Calculated properties

According to GGA-PBEsol, CdZn2SeTe2 (space group P3m1) has a bulk modulus B of 50 GPa.
At the r²SCAN level, OsAu5 (space group Cmmm) shows a density of states within about 0.2 eV of the Fermi energy of 0.684 states/eV per atom.
At the HSE level, Ti2TaW5 (space group C2/m) ((001) in-plane biaxial strain of +4.5%) (remark: without LO-TO splitting) shows a top zone-centre optical mode of 304 1/cm.
According to GGA-PBEsol, CaNi2P4 (space group I4/mmm) has a lowest Γ-point phonon frequency excluding acoustic modes (imaginary reported as negative) of 79.24 1/cm, a basal-plane ρ_e-ph at 300 K of 43.17 μΩ cm, a phonon resistivity ρ_ph parallel to c at T = 300 K of 75.62 μΩ cm, a λ_e-ph of 0.262 and an electron mean free path λ (300 K) of 7.383 nm.
At the optB88-vdW level, Sc3Se2Te2 (space group C2/m) shows a density of states within about 0.2 eV of the Fermi energy of 0.447 states/eV per atom.
According to HSE, GaSb3Se4Te2 (space group R3m) ((0001) in-plane biaxial strain of +0.8%) has a calculated direct gap E_g,dir of 0.635 eV.
At the TPSS level, WAl (space group P4/nmm) (same cell size and shape as WSi) shows a density of states within about 0.2 eV of the Fermi energy of 0.477 states/eV per atom and an avg. Fermi velocity v_F of 4.572 10⁵ m/s.
At the HSE level, InGe2 (space group C2/m) (remark: doubtful; without LO-TO splitting) shows a top zone-centre optical mode of 126 1/cm.
According to DFT-LDA, ThNBr (space group P4/nmm) ((001) in-plane biaxial strain of -0.5%) (remark: doubtful: it relaxed to a cell whose proportions differ from the given one's by over 8%; without LO-TO splitting) has a top zone-centre optical mode of 565 1/cm.
At the HSE level, Ca2OPo (space group P4/nmm) shows a calculated direct gap E_g,dir of 2.577 eV, a Voigt–Reuss–Hill shear modulus of 23.75 GPa, a Hill-averaged Young's modulus of 61.73 GPa, a single-crystal elastic constant C11 of 85.72 GPa, a single-crystal elastic constant C12 of 71.22 GPa and a single-crystal elastic constant C13 of 17.68 GPa.
According to r²SCAN, Zr6InZn (space group Pm-3) has an atomic volume of 21.6 Å3/atom.
At the HSE level, TiNb2Cr (space group P4/mmm) shows a calculated bandgap energy of 0.00 eV.
According to r²SCAN0, delafossite AgAlO2 (space group R-3m) has a calculated bandgap energy of 3.87 eV. Experiment gives AgAlO2 (R-3m) an optical gap of 3.6 eV (powder, diffuse reflectance).
According to HSE, Ti3O (space group Cmmm) has an atomic volume of 13.2 Å3/atom. Experimentally, Ti3O (P-31c) has a volume of 13.72 Å³/atom (diffraction).
At the optB86b-vdW level, NbAu2 (space group P6/mmm) (under 12 GPa) shows an atomic volume of 16.3 Å3/atom. As measured, NbAu2 (P6/mmm) at ambient pressure has a volume of 16.69 Å³/atom (diffraction).
At the r²SCAN+D3(BJ) level, CuF3 (space group C2/m) ((001) in-plane biaxial strain of -2.4%) (remark: without LO-TO splitting) shows a top zone-centre optical mode of 531 1/cm.
At the HSE level, CsKSe (space group P42/mmc) (same cell size and shape as CsRbSe) shows a calculated bandgap energy of 2.32 eV.
At the rVV10 level, Bi3ScSe3Te3 (space group R3m) shows a conduction-band effective mass of 0.25 m₀.
At the HSE level, BaSrLaRuO6 (space group R3) (remark: not the ground state) shows a crystallographic density D_x of 6.164 g cm⁻³, an average nearest-neighbor distance of 2.126 Å, a cell parameter a of 6.042 Å, a c of 14.34 Å, an avg. distance from Ba to its 9 NNs of 2.891 Å and an avg. distance from Sr to its 9 NNs of 2.851 Å.
According to DFT-LDA, Sc2Rh4CuPtB2 (space group I4/mmm) has an atomic volume of 13.3 Å3/atom.
At the GGA-PBEsol level, ordered Si0.5Ge0.5 (space group P3m1) ((0001) in-plane biaxial strain of +3%) shows an E(ε) − E(0) of 22.15 meV atom⁻¹ and a mean in-plane normal stress in the tension-positive convention of 5.147 GPa.
According to PET-MAD-S 1.6 (machine-learned potential), BaMgCu2P2 (space group P-3m1) has a lowest Γ-point phonon frequency excluding acoustic modes (imaginary reported as negative) of 86.74 1/cm.
According to rev-vdW-DF2, KCuH2 (space group I-42d) (remark: without LO-TO splitting) has a top zone-centre optical mode of 1690 1/cm.
At the MACE-MPA-0 (machine-learned potential) level, WMoVCrC2 (space group P4mm) shows a heat of formation of -0.09 eV atom⁻¹.